Q: What does SevenNet-0 (machine-learned potential) give for Zn2SnGeO6 in R3 (remark: without LO-TO splitting)?
A: The highest optical phonon frequency at Γ is 680 cm-1.

Task: estimate the MACE-MPA-0 (machine-learned potential) result for BaCaFeNbO₆ in F4̄3m (remark: without LO-TO splitting).
Answer: highest optical phonon frequency at Γ 766 cm-1

Task: estimate the PET-MAD-S 1.6 (machine-learned potential) result for TaPtSi₂ in Pmn2₁ (remark: without LO-TO splitting).
Answer: highest optical phonon frequency at Γ 378 cm-1

Task: estimate the rev-vdW-DF2 result for InBNP in P3m1 (remark: without LO-TO splitting).
Answer: highest optical phonon frequency at Γ 980 cm-1

Task: estimate the MACE-MPA-0 (machine-learned potential) result for MoSn₃S₈ in R3̄m (remark: without LO-TO splitting).
Answer: highest optical phonon frequency at Γ 299 cm-1

Task: estimate the rVV10 result for MoO₃-II (under uniaxial strain of -0.8% in the [010] direction) (remark: without LO-TO splitting).
Answer: highest optical phonon frequency at Γ 995 cm-1
In the lab, unstrained MoO3 (orthorhombic alpha, Pnma) shows a highest zone-centre phonon of 996 cm⁻¹ (300 K, micro-Raman).

Task: estimate the SCC-DFTB (tight binding) result for Si-III (under 4.5 GPa) (remark: without LO-TO splitting).
Answer: highest optical phonon frequency at Γ 486 cm-1
Experimentally, Si (diamond cubic, Fd-3m) at ambient pressure has a highest zone-centre phonon of 520 cm⁻¹ (single crystal, micro-Raman).

Task: estimate the GGA-PBEsol result for In₂GaSb₂As in Imm2 (remark: without LO-TO splitting).
Answer: highest optical phonon frequency at Γ 217 cm-1

Task: estimate the rigid-ion Morse (force field) result for ZrGeSi₂O₈ in R3m (remark: without LO-TO splitting).
Answer: highest optical phonon frequency at Γ 1163 cm-1

Q: What does PBE+D3(BJ) give for black As (under 2 GPa) (remark: without LO-TO splitting)?
A: The highest optical phonon frequency at Γ is 251 cm-1.
Measurements on As (orthorhombic, black phosphorus type, Cmce) at ambient pressure find a highest zone-centre phonon of 258 cm⁻¹ (Raman spectroscopy).

Q: What does GGA-PBE give for Zr₂CN in P4/mmm (-1.5% (100) biaxial strain) (remark: without LO-TO splitting)?
A: The highest optical phonon frequency at Γ is 531 cm-1.

Q: What does PET-MAD-S 1.6 (machine-learned potential) give for Zn2Si in Fd-3m (remark: without LO-TO splitting)?
A: The highest optical phonon frequency at Γ is 311 cm-1.

Q: What does MACE-MPA-0 (machine-learned potential) give for SrSiSb₂ in P3m1 (remark: doubtful: it relaxed to a cell whose proportions differ from the given one's by over 8%; without LO-TO splitting)?
A: The highest optical phonon frequency at Γ is 331 cm-1.

Q: What does PET-OMat-S (machine-learned potential) give for CeFeCoGe₂ in I4̄m2 (remark: without LO-TO splitting)?
A: The highest optical phonon frequency at Γ is 301 cm-1.

Q: What does LDA give for GaInN₂ in R3̄m (remark: without LO-TO splitting)?
A: The highest optical phonon frequency at Γ is 572 cm-1.

Task: estimate the MACE-MPA-0 (machine-learned potential) result for BaSc₂Si₂O₈ in P3̄c1 (remark: without LO-TO splitting).
Answer: highest optical phonon frequency at Γ 1063 cm-1

Task: estimate the MACE-MPA-0 (machine-learned potential) result for a two-dimensional structure of HfZrSn₂Se₈ (+2.4% in-plane uniaxial strain perpendicular to the shortest lattice vector) (remark: without LO-TO splitting).
Answer: highest optical phonon frequency at Γ 198 cm-1

Task: estimate the r²SCAN result for a two-dimensional structure of ZrS₂ (remark: without LO-TO splitting).
Answer: highest optical phonon frequency at Γ 348 cm-1

Task: estimate the vdW-DF2 result for CdI2-type MgI2 in P-3m1 (+2.4% biaxial strain in the (0001) plane, other dimensions held) (remark: without LO-TO splitting).
Answer: highest optical phonon frequency at Γ 241 cm-1

Q: What does GGA-PBEsol give for Ta2WRu in P4/mmm (-1.5% uniaxial strain along [110]) (remark: without LO-TO splitting)?
A: The highest optical phonon frequency at Γ is 208 cm-1.

Q: What does PET-OMat-S (machine-learned potential) give for PtAg₄ in Im3̄m (remark: without LO-TO splitting)?
A: The highest optical phonon frequency at Γ is 219 cm-1.

Q: What does PET-MAD-S 1.6 (machine-learned potential) give for gray antimony (Sb) (+1.5% axial strain along [112̄0] at fixed cross-section) (remark: without LO-TO splitting)?
A: The highest optical phonon frequency at Γ is 159 cm-1.
As measured, unstrained Sb (rhombohedral beta-antimony, R-3m) has a highest zone-centre phonon of 150.1 cm⁻¹ (Raman microscopy).

Q: What does PET-OMAD-S (machine-learned potential) give for AuPd2 in P-3m1 (on the lattice of AuAg2) (remark: without LO-TO splitting)?
A: The highest optical phonon frequency at Γ is 156 cm-1.

Task: estimate the PBE+D3(BJ) result for 2H-WSe2 in P63/mmc (remark: without LO-TO splitting).
Answer: highest optical phonon frequency at Γ 306 cm-1
Experiment gives it a highest zone-centre phonon of 310 cm⁻¹ (resonant Raman scattering).

Q: What does LDA give for BP in P63/mmc (remark: without LO-TO splitting)?
A: The highest optical phonon frequency at Γ is 995 cm-1.
In the lab, BP (zinc blende, F-43m) shows a highest zone-centre phonon of 794 cm⁻¹ (300 K, Raman scattering).

Q: What does MACE-MPA-0 (machine-learned potential) give for LiBiV₂O₇ in C2 (remark: without LO-TO splitting)?
A: The highest optical phonon frequency at Γ is 877 cm-1.

Q: What does PET-OMat-S (machine-learned potential) give for Bi₃ZnN in Pm3̄m (remark: without LO-TO splitting)?
A: The highest optical phonon frequency at Γ is 71 cm-1.

Q: What does GGA-PBEsol give for BiGaS₃ in R3c (with the lattice vectors of BiInS₃) (remark: without LO-TO splitting)?
A: The highest optical phonon frequency at Γ is 291 cm-1.

Q: What does MACE-MPA-0 (machine-learned potential) give for InGaS₂ in I222 (remark: without LO-TO splitting)?
A: The highest optical phonon frequency at Γ is 340 cm-1.

Q: What does r²SCAN+D3(BJ) give for orthorhombic SiSe₂ in Ibam ((001) in-plane biaxial strain of +1.5%, no out-of-plane cell relaxation) (remark: without LO-TO splitting)?
A: The highest optical phonon frequency at Γ is 508 cm-1.
Experiment gives unstrained SiSe2 (bulk chain structure of edge-sharing tetrahedra, Ibam) a highest zone-centre phonon of 515 cm⁻¹ (Raman).

Q: What does GFN1-xTB (tight binding) give for InP ((001) in-plane biaxial strain of +2%, no out-of-plane cell relaxation) (remark: without LO-TO splitting)?
A: The highest optical phonon frequency at Γ is 311 cm-1.
When InP (F-43m) is measured, the highest zone-centre phonon is 304 cm⁻¹ (at room temperature, by Raman scattering, on a single crystal).

Task: estimate the BLYP+D4 result for cubic perovskite LaAlO₃ ((001) in-plane biaxial strain of +2.25%, no out-of-plane cell relaxation) (remark: without LO-TO splitting).
Answer: highest optical phonon frequency at Γ 643 cm-1